First-principles data

1. GeSe, isolated sheet, under an in-plane biaxial strain of +1%: PET-OMat-S (machine-learned potential) (remark: doubtful: it relaxed to a cell whose proportions differ from the given one's by over 8%; without LO-TO splitting) highest Γ-point phonon frequency 234 cm-1
2. BaPbSn₂O₆ (P4/mmm), ε = +1.6% along [110], all other strain components zero: MACE-MPA-0 (machine-learned potential) strain energy 2.683 meV atom⁻¹, applied uniaxial stress (σ > 0 for tension) 3.678 GPa
3. ZrTiCo2Bi2 (P-4m2): PET-OMat-S+D3(BJ) (machine-learned potential) cell volume per atom 18.6 Å3/atom
4. ordered Ta₀.₅Nb₀.₅N (P6̄m2), uniaxial strain ε = +3.6% along [11̄00]: MACE-MPA-0 (machine-learned potential) strain energy 22.96 meV atom⁻¹, applied uniaxial stress (σ > 0 for tension) 18.64 GPa
5. BiGe₂GaSe₅ (P3m1): HSE computed band gap Eg 0.59 eV
6. CsLiZnF4 (P4/mmm), at 4 GPa: r²SCAN hole eff. mass (directional harmonic avg.) 1.501 m₀
7. PbSbAsO₆ (P312): HSE06@PBE computed band gap Eg 3.12 eV
8. Ti₃NbN₄ (Pm3̄m): SevenNet-l3i5 (machine-learned potential) heat of formation -1.56 eV/atom
9. Ru₂CoSn (Fm3̄m): GGA-PBE (remark: doubtful: the run may have ended in a false, metastable or unconverged electronic or spin state) net spin moment 0.00 μB per atom
10. GeO₂ (P4₁2₁2): r²SCAN cell volume per atom 14.7 Å3/atom; vs measured: GeO2 (P42/mnm): volume 9.21 Å³/atom (diffraction)
11. Cu₆SnMoS₈ (Pm): GGA-PBEsol unit-cell parameter a 6.180 Å, lattice parameter b 7.454 Å, c 6.386 Å, D_calc 4.812 g/cm^3, mean nearest-neighbor separation 2.266 Å, interaxial angle β in the conventional cell 90.12 degrees; vs measured: Cu6SnMoS8 (hemusite): density 4.469 g/cm³ (calculated from X-ray cell)
12. Ta₂CN (P4/nmm), biaxially strained by +3% in the (100) plane: GGA-PBE cell volume per atom 11.5 Å3/atom